First-principles data

With RPBE, Reuss's bound, as under hydrostatic pressure, we obtain for zircon-type HoPO₄ a B_0 of 114 GPa. In experiments on it, the bulk modulus is 152 GPa (zircon, single crystal, 300 K, high-pressure single-crystal XRD).
With DFT-LDA, we obtain for Sr2ZnSn2OS6 in P-421m a cell volume per atom of 23.3 A^3/atom.
With MS2, we obtain for rock-salt LaTe in Fm-3m, cubic an isotropic shear modulus of 23.0 GPa, an isotropic modulus of elasticity E of 61.2 GPa, an isotropic Poisson's ratio of 0.329, a C11 of 155 GPa, a C12 of 11.9 GPa and a C13 of 11.9 GPa.
Calculations on orthorhombic ZnGeN₂ with HSE yield a ΔE_f of -0.26 eV per atom.
With B3LYP, we obtain for cubic GaZrPd₂ in Fm-3m, cubic a cell parameter a of 6.501 Å. As measured, GaZrPd2 (Fm-3m) has a = 6.375 Å (polycrystal, powder XRD).
Calculations on orthorhombic CuLa₃O₂S₃ in Pnma, orthorhombic (on the r2SCAN structure) with an optimally tuned hybrid with spin-orbit coupling yield a calculated E_gap of 2.22 eV.
With HSE, we obtain for trigonal Ag₂RbSbS₄ in P3₂21, trigonal a calculated min. direct gap of 1.99 eV.
Calculations on orthorhombic Nb₃KO₈ in Cmcm, orthorhombic with optB86b-vdW (remark: without LO-TO splitting) yield a maximum zone-center phonon frequency (no LO-TO splitting) of 968 1/cm.
With vdW-DF2, we obtain for orthorhombic perovskite ScNdO₃ a cell volume per atom of 13.8 A^3/atom. Experimentally, it has a volume of 12.91 Å³/atom (diffraction).
Calculations on orthorhombic Li₂SiO₃ in Cmc2₁, orthorhombic with optB88-vdW yield a ΔE_f of -2.74 eV per atom. When Li2SiO3 (Cmc21) is measured, the formation enthalpy is -1648.1 kJ/mol, or -2.8469 eV/atom (298 K).
With HSE06+D3, we obtain for xenotime YbPO₄ a calculated E_gap of 4.73 eV.
Calculations on wulfenite (PbMoO4) in I41/a with PBEsol, Reuss's bound at 300 K, on the crystal relaxed again in that yield a B_0 of 69 GPa. Measurements on it find a bulk modulus of 64 GPa (scheelite type, high-pressure unit-cell compression).